Calculated properties

| crystal | symmetry | theory | remark | average volume per atom [Å³/atom] | expt. |
|---|---|---|---|---|---|
| CrMoO6 | P4mm | PBE | doubtful: it relaxed to a cell whose proportions differ from the given one's by over 8% | 14.9 | - |
| double perovskite Ba₂FeMoO₆ | Fm3̄m | RPBE | - | 13.8 | volume = 13.13 Å³/atom (diffraction) |
| VCr2Ta3C6 | P3 | SevenNet-0 (machine-learned potential) | - | 10.7 | - |
| rhombohedral Al1 Ga1 N1 P1 | R3m | PBE | - | 15.7 | - |